First-principles data

Formula; Space group; Case; experimental value; Method; Remark; Result
anticotunnite magnesium germanide; -; -1.6% biaxial strain in the (001) plane; -; LDA; -; "DOS near E_F (about ±0.4 eV) 0.213 states/eV per atom; strain energy 3.997 meV/atom; mean in-plane stress σ_∥ (positive = tensile) -2.007 GPa"
Nb2CN; P-3m1; -0.75% biaxial strain in the (10-10) plane; -; r2SCAN; -; "c-axis lattice parameter 16.31 Å; mass density 8.128 g cm⁻³; mean nearest-neighbor separation 2.189 Å; shortest C nearest-neighbour distance 2.161 Å; distance from carbon to the furthest atom in its first coordination sphere 2.240 Å; ε_⊥ (normal to the (10-10) plane) 0.478 %"
Co4Ni; Immm; +1% biaxial strain in the (100) plane; -; PBEsol; doubtful; strain energy 2.864 meV/atom
Sr2SOCl2; C2; -; -; rev-vdW-DF2; without LO-TO splitting; highest-frequency Γ mode without LO–TO splitting 691 cm^-1
ZrPd6Ga; Cmmm; Cmmm order; -; r2SCAN; -; "DOS near E_F (about ±0.4 eV) 0.439 states/eV per atom; energy relative to the ordered P4/mmm structure 31.59 meV/atom"
Ba2CaRuSe6; I4/m; -2.4% biaxial strain in the (001) plane; -; r2SCAN; -; "maximum site-projected spin moment 0.000 μB; strain energy 16.01 meV/atom; mean in-plane stress σ_∥ (positive = tensile) -4.115 GPa"
HfCr3C2N2; R-3m; -; -; HISS; not the ground state; theoretical E_g 0.00 eV
CsLaS2; R-3m; +1.6% biaxial strain in the (11-20) plane; -; PBEsol; -; static k value 13.9
Ge4Si5C3; P3m1; -0.8% biaxial strain in the (0001) plane; -; r2SCAN; -; "lattice constant a 3.505 Å; c-axis lattice parameter 17.70 Å; mass density 4.117 g cm⁻³; mean nearest-neighbor separation 2.068 Å; shortest C nearest-neighbour distance 1.885 Å; distance from carbon to the furthest atom in its first coordination sphere 2.122 Å"
CaMg5As4; P-3m1; +1% biaxial strain in the (0001) plane; -; LDA; -; conduction-band effective mass 0.37 m_0
LaPtGaN; P4/nmm; +2.4% uniaxial strain along [100]; -; SCAN; -; DOS near E_F (about ±0.2 eV) 0.303 states/eV per atom
Ni5Si; C2/m; -; -; SevenNet-l3i5 (machine-learned potential); -; "modulus of rigidity (Hill average) 59.67 GPa; aggregate Young's modulus Y (VRH) 163.8 GPa; ν_H 0.372; longitudinal sound velocity v_l (polycrystalline) 5.954 km/s; polycrystalline shear wave velocity 2.684 km/s; Debye temperature Θ_D from the average sound velocity 408.4 K"
Pb2Hf2ZrO8; C2/m; at 15 GPa; -; WC; -; hole effective mass (harmonic mean over directions) 0.734 m_0
PtNi7; P-6m2; -1.2% biaxial strain in the (0001) plane; -; r2SCAN+rVV10; -; magnetic moment 0.67 μB per atom
SnIn4Se7; P-3m1; -; -; r2SCAN+rVV10; -; atomic volume 25.7 Å3/atom
GeH3BCl5PSi; P21/m; at 1 GPa; -; rVV10; doubtful; hole effective mass (harmonic mean over directions) 1.604 m_0
Cs2Ba2AsSb; P4mm; -; -; M06-2X; -; theoretical direct band gap 3.159 eV
In2GaAlN4; Amm2; +0.5% uniaxial strain along [100]; -; PBEsol; -; "photon energy at which the absorption coefficient reaches 10 μm⁻¹ 2.475 eV; reflectance (589 nm) 21.40 %; index of refraction at 589 nm 2.661; k (589 nm) 0.373; index of refraction at 193 nm 2.282; k (193 nm) 1.546"
Fe9Co2Ni; P4/mmm; -; -; LDA; -; magnetic moment 2.19 μB per atom
α-oxygen; C2/m; at 4.5 GPa; -; LDA; doubtful; hole effective mass (harmonic mean over directions) 3.306 m_0
Fe2PdNi5; Pbam; +1% biaxial strain in the (001) plane, other dimensions held; -; MACE-MPA-0 (machine-learned potential); -; "strain energy 3.121 meV/atom; mean in-plane stress σ_∥ (positive = tensile) 4.115 GPa"
Mg3Cd2ZnTe6; P3m1; -; -; r2SCAN; -; conduction-band effective mass 0.16 m_0
LuCuMgAs2; P3m1; -; -; PBEsol; -; atomic volume 19.5 Å3/atom
CoPd5; R32; at 12 GPa; -; rSCAN; -; "DOS near E_F (about ±0.2 eV) 1.027 states/eV per atom; near-E_F spin polarization -72.13 %; maximum site-projected spin moment 2.358 μB"
stannite Cu2HgSnSe4; I-42m; -1% biaxial strain in the (001) plane; unstrained Cu2HgSnSe4 (stannite, I-42m): band gap 0.17 eV (300 K, direct); HSE06; -; theoretical E_g 0.33 eV
Pb3GeSe4; C2/m; -; -; r2SCAN+rVV10; -; atomic volume 30.1 Å3/atom
Cu2SrSnSe4; I-42m; at 2 GPa; -; r2SCAN; -; volumetric change -5.267 %
Ba6SnO8; Fm-3m; -1.5% biaxial strain in the (001) plane; -; PET-MAD-S 1.6 (machine-learned potential); -; "strain energy 4.657 meV/atom; mean in-plane stress σ_∥ (positive = tensile) -2.463 GPa"
cesium hydride; Pm-3m; +1% biaxial strain in the (111) plane; unstrained CsH (Fm-3m): volume 32.40 Å³/atom (diffraction); PBEsol; -; atomic volume 26.3 Å3/atom
C14H24Ge2; C2/m; -; -; HSE06+D3; -; atomic volume 10.0 Å3/atom
Co4In3Ni3; P3m1; -; -; PET-OMat-S (machine-learned potential); -; atomic volume 14.9 Å3/atom
Ge2H2Cl4; P21/c; -; -; rVV10; doubtful; hole effective mass (harmonic mean over directions) 2.031 m_0